Simulation summary

* SmS (samarium(II) sulfide) [Fm-3m]: the Hubbard-I limit (on PBEsol, with multiplets scaled to measurement) f-ion oxidation state (Hubbard-I) 3, valence-band-to-f charge-transfer energy in the Hubbard-I approximation 0.5 eV